Simulation summary

Calculations on monoclinic Ba₂PbZn₂ in C2/c, no. 15 with DFT-PBEsol yield a bulk modulus K of 30 GPa.
In experiments on GaSb (zincblende, F-43m), the bulk modulus is 57 GPa. With DFT-PBEsol, we obtain for GaSb in I-4m2 a bulk modulus K of 62 GPa.
With DFT-PBEsol, we obtain for hexagonal SnZr₂ in P6₃/mmc, no. 194 (in the unit cell of Ti₂Sn) a bulk modulus K of 238 GPa.
With PET-OMAD-S (machine-learned potential), we obtain for tetragonal MgSr₄Zn₃ in I4/mmm, no. 139 a bulk modulus K of 26 GPa.
With PET-OMat-S+D3(BJ) (machine-learned potential), we obtain for BGa3Al3Sb7 in R3m a bulk modulus K of 56 GPa.
Calculations on tetragonal CoFe₂Zr₃ in P4/mmm, no. 123 with SevenNet-l3i5 (machine-learned potential) yield a bulk modulus K of 150 GPa.
With SevenNet-0 (machine-learned potential), we obtain for rhombohedral CuNb₄PtW₂ in R-3m, no. 166 a bulk modulus K of 204 GPa.
With DFT (r2SCAN), we obtain for monoclinic CdF₄Pb in C2/m, no. 12 (in the unit cell of PbCuF₄) a bulk modulus K of 63 GPa.
Calculations on tetragonal Al₇Co₅Cu₂ in P4/mmm, no. 123 with MACE-MPA-0 (machine-learned potential) yield a bulk modulus K of 170 GPa.
With PET-OMAD-S (machine-learned potential), we obtain for monoclinic Cd₂KPb₂Rb₃ in Pm, no. 6 a bulk modulus K of 11 GPa.
Calculations on LaSrO2Br in I4mm with SevenNet-l3i5+D3(BJ) (machine-learned potential) yield a bulk modulus K of 40 GPa.
Calculations on tetragonal Cs₂I₅In in P4/mmm, no. 123 with DFT-PBEsol yield a bulk modulus K of 10 GPa.
With PET-MAD-S 1.6 (machine-learned potential), we obtain for orthorhombic AsBi₂PSc₄ in Imma, no. 74 (C2/m atomic arrangement with 62% mixed pairs) a bulk modulus K of 73 GPa.
Calculations on tetragonal AuCrZr₂ in P4/mmm, no. 123 with DFT (r2SCAN) yield a bulk modulus K of 145 GPa.
Calculations on cubic MoNb₂Ta in Fm-3m, no. 225 (in the unit cell of Nb₂WMo) with SevenNet-l3i5 (machine-learned potential) yield a bulk modulus K of 231 GPa.
When AgLa (Pm-3m) is measured, the bulk modulus is 48.9 GPa (270 K, from measured elastic constants). Calculations on CsCl-type AgLa in Pm-3m, no. 221 with PET-MAD-S 1.6 (machine-learned potential) yield a bulk modulus K of 51 GPa.
Calculations on orthorhombic Cr₅Ni in Cmmm, no. 65 with MEAM (force field) yield a bulk modulus K of 192 GPa.
With DFT (r2SCAN), we obtain for tetragonal MnPd₆Ta in P4/mmm, no. 123 a bulk modulus K of 191 GPa.
With DFT-PBEsol, we obtain for orthorhombic CuGaMgTi in Pmmm, no. 47 a bulk modulus K of 102 GPa.
Calculations on trigonal CaPb₂Te₃ in P-3m1, no. 164 with DFT (r2SCAN) yield a bulk modulus K of 41 GPa.
With PET-OMat-S (machine-learned potential), we obtain for cubic CoH₆LiNa₂ in Fm-3m, no. 225 a bulk modulus K of 40 GPa.
With MACE-MPA-0 (machine-learned potential), we obtain for tetragonal AgAu₆Pt in I4/mmm, no. 139 a bulk modulus K of 139 GPa.
Calculations on monoclinic AlCu₅ in P2/m, no. 10 with MACE-MPA-0 (machine-learned potential) yield a bulk modulus K of 128 GPa.
With DFT (r2SCAN), we obtain for antiperovskite Sc3InN in Pm-3m a bulk modulus K of 113 GPa.